DFT results

orthorhombic SrAlZn2Ga (#44) by PET-OMAD-S (machine-learned potential) -> bulk modulus B 57 GPa
tetragonal Ag2ScGe (#123) by PET-OMat-S (machine-learned potential) (remark: without LO-TO splitting) -> highest Γ-point phonon frequency 215 1/cm
AgAuSrSnCl6 (R3) by r2SCAN+D3(BJ) -> ΔHf -1.32 eV per atom
cubic ScRhS (#216) by DFT-r2SCAN -> ρ 5.805 g/cm3, average nearest-neighbor distance 2.557 Å, a-axis lattice constant 5.905 Å, mean S-site bond distance (CN = 4) 2.557 Å
Y4Se3SCl4 (Fmm2) by DFT (LDA) (remark: doubtful: it includes the strain energy of another functional's geometry) -> ΔHf -2.22 eV per atom
tetragonal SrAcGaO4 (#107) by DFT-PBEsol -> elastic constant C13 119.7 GPa, elastic constant C33 195.7 GPa, elastic constant C44 76.67 GPa, Voigt-Reuss-Hill Poisson ratio ν_VRH 0.300, polycrystalline P-wave velocity 5.502 km s⁻¹, transverse sound velocity vt of the polycrystalline aggregate 2.940 km s⁻¹
rhombohedral BiSb3Te6 (#160) by DFT (LDA) (remark: doubtful: it includes the strain energy of another functional's geometry) -> ΔHf -0.14 eV per atom
tetragonal Hg3SSe2 (#119) by Stillinger-Weber (force field) -> min. optical phonon freq. at Γ (imag. as negative) 54.65 1/cm
rhombohedral MgCd2WO6 (#146), at 2.5 GPa by r2SCAN+D3(BJ)-ATM -> average ε∞ 4.927, orientationally averaged refractive index in the long-wavelength limit 2.220, birefringence (ne − no) -0.031
Mg4CdS5 (I-4m2) by DFT (LDA) -> hole effective mass (harmonic mean over directions) 0.725 m0
Mo2ReSSe5 (Cm), -0.8% biaxial strain in the (001) plane by r2SCAN+D3(BJ) -> longest S bond length in the first coordination shell 2.388 Å, out-of-plane strain normal to (001) 0.583 %
cubic NaAu3SnTe4 (#215) by SCAN (remark: doubtful) -> density of states within about 0.2 eV of the Fermi energy 0.518 states/eV per atom
triclinic Na3LiH4Se4 (#1) by DFT-PBEsol -> εs 5.3
orthorhombic BaPtInSn2 (#44), +0.8% biaxial strain in the (001) plane by DFT-HSE06 -> calculated bandgap 0.00 eV
zircon-type lutetium orthovanadate (#141) by WC -> mean atomic volume 12.7 A^3/atom; vs lab value: volume = 12.80 Å³/atom (298 K, diffraction)
Zr4Mo4Al3Ga (Amm2), +2.4% biaxial strain in the (001) plane by DFT-r2SCAN -> min. optical phonon freq. at Γ (imag. as negative) 33.01 1/cm